Computed values

MgZn2S2Se in I-4m2, no. 119, (100) surface plane, d_slab = 6.0 Å | HSE06@PBE | calculated minimum direct energy gap: 3.164 eV
ZrS2 (zirconium disulphide) in P2_1/c, no. 14, (001) surface plane, d_slab = 9.3 Å | HSE06@PBE | calculated minimum direct energy gap: 2.229 eV
Rb2CaH4 in I4/mmm, no. 139, (001) surface plane, d_slab = 21.9 Å | HSE06@PBE | calculated minimum direct energy gap: 4.316 eV
rutile-type silicon(IV) oxide, (100) surface plane, d_slab = 12.7 Å | DFT-PBE | calculated minimum direct energy gap: 4.584 eV; vs experimental value: bulk SiO2 (P42/mnm): optical gap = 8.75 eV (single crystal, 290 K, optical absorption threshold)